Computed values

HSE12s gives In2Ga2P3As (P-4m2) a calculated min. direct gap of 1.542 eV. LMBJ gives CaYAsS (R3m) a calculated min. direct gap of 1.611 eV. r2SCAN+rVV10 gives scheelite-type SrMoO4 (I41/a) (+4.5% biaxial strain in the (100) plane) a calculated min. direct gap of 4.097 eV. r2SCAN gives In2Al2SbAs3 (P-4m2) a calculated min. direct gap of 0.768 eV. GW (G0W0@PBEsol) gives VFeSb (F-43m) (+1.5% uniaxial strain along [001]) a calculated min. direct gap of 0.921 eV. HSEsol predicts that AgNCO (P2_1/m) has a calculated min. direct gap of 4.549 eV. HISS gives Li2ZnSnSeTe3 (Cm) a calculated min. direct gap of 1.706 eV. Experimentally, unstrained Ag2CdSiS4 (Pmn21) has a band gap of 2.56 eV (powder, diffuse reflectance). LDA predicts that Ag2CdSiS4 (Pmn21) (+1.2% biaxial strain in the (010) plane) has a calculated min. direct gap of 0.856 eV.